Simulation summary

DFT (r2SCAN) run on beryllium telluride [No. 216], +0.75% [001] uniaxial strain finished: density = 4.981 g/cm³, mean distance to the nearest neighbour = 2.455 Å, shortest distance from Be to its first shell of neighbours = 2.455 Å, longest distance from Be to its first shell of neighbours = 2.455 Å, mean transverse strain = -0.204 %; vs experiment: unstrained BeTe (zincblende, F-43m): density = 5.09 g/cm³ (calculated density)
hybrid DFT (HSE06) run on BaSr3AsSe2I [No. 6] finished: density = 4.572 g/cm³, mean distance to the nearest neighbour = 3.156 Å, lattice constant a = 7.922 Å, lattice constant b = 4.603 Å, lattice constant c = 7.988 Å, β of the conventional cell = 108.6 °
DFT (r2SCAN) run on Mg2HgN2 [No. 139] finished: density = 7.122 g/cm³, mean distance to the nearest neighbour = 2.108 Å, lattice constant a = 3.137 Å, lattice constant c = 13.13 Å
DFT (r2SCAN) run on W2ZnSe4 [No. 227] finished: density = 8.513 g/cm³, mean distance to the nearest neighbour = 2.441 Å, lattice constant a = 10.53 Å, mean distance from the Se site to its first shell of neighbours = 2.389 Å
r2SCAN+D3(BJ) run on Cd6TeS5 [No. 8] finished: density = 5.077 g/cm³, mean distance to the nearest neighbour = 2.534 Å, lattice constant a = 7.524 Å, lattice constant b = 13.01 Å, lattice constant c = 6.909 Å, β of the conventional cell = 111.5 °
DFT (r2SCAN) run on Sc2HfN3 [No. 139] finished: density = 7.536 g/cm³, mean distance to the nearest neighbour = 2.232 Å, lattice constant a = 3.186 Å, lattice constant c = 13.47 Å, mean distance from the Hf site to its 6 nearest neighbours = 2.242 Å
DFT (r2SCAN) run on Pt2PdZn4 [No. 139] finished: density = 11.65 g/cm³, mean distance to the nearest neighbour = 2.602 Å, lattice constant a = 6.161 Å, lattice constant c = 5.693 Å, mean distance from the Pt site to its 8 nearest neighbours = 2.602 Å
DFT (r2SCAN) run on CdInAlSe4 [I-4] finished: density = 4.826 g/cm³, mean distance to the nearest neighbour = 2.467 Å, lattice constant a = 5.985 Å, lattice constant c = 10.95 Å, mean distance from the Cd site to its 4 nearest neighbours = 2.661 Å
DFT (r2SCAN) run on sodium yttrium sulfide [No. 166] finished: density = 3.226 g/cm³, mean distance to the nearest neighbour = 2.790 Å, lattice constant a = 3.976 Å, lattice constant c = 19.86 Å, mean distance from the Na site to its 6 nearest neighbours = 2.915 Å; vs experiment: a = 3.96, c = 19.867 Å (302 K, diffraction)
DFT (r2SCAN) run on Cs2BaPtO4 [No. 119] finished: density = 6.740 g/cm³, mean distance to the nearest neighbour = 2.307 Å, lattice constant a = 6.669 Å, lattice constant c = 7.337 Å, mean distance from the Cs site to its first shell of neighbours = 2.942 Å
DFT (r2SCAN) run on TaMo5Pt2 [No. 115] finished: density = 13.80 g/cm³, mean distance to the nearest neighbour = 2.559 Å, lattice constant a = 4.997 Å, lattice constant c = 5.064 Å, mean distance from the Ta site to its 14 nearest neighbours = 2.923 Å
DFT (r2SCAN) run on CaPtFeSi2 [No. 119] finished: density = 7.179 g/cm³, mean distance to the nearest neighbour = 2.506 Å, lattice constant a = 4.011 Å, lattice constant c = 9.984 Å, mean distance from the Fe site to its 4 nearest neighbours = 2.356 Å
DFT (r2SCAN) run on HfMoN2 [No. 174] finished: density = 10.89 g/cm³, mean distance to the nearest neighbour = 2.089 Å, lattice constant a = 5.239 Å, lattice constant c = 5.820 Å, mean distance from the Hf site to its first shell of neighbours = 2.183 Å
DFT (r2SCAN) run on Mg3Ga2O6 [No. 160] finished: density = 4.218 g/cm³, mean distance to the nearest neighbour = 1.950 Å, lattice constant a = 3.216 Å, lattice constant c = 40.67 Å, mean distance from the Ga site to its first shell of neighbours = 2.002 Å
DFT (r2SCAN) run on Cs2CaCdSb2 [No. 115] finished: density = 4.607 g/cm³, mean distance to the nearest neighbour = 3.369 Å, lattice constant a = 5.137 Å, lattice constant c = 9.039 Å, mean distance from the Sb site to its 4 nearest neighbours = 3.086 Å
DFT (r2SCAN) run on TiAg2In4 [No. 123] finished: density = 8.102 g/cm³, mean distance to the nearest neighbour = 2.864 Å, lattice constant a = 4.628 Å, lattice constant c = 6.917 Å, mean distance from the Ti site to its 14 nearest neighbours = 3.115 Å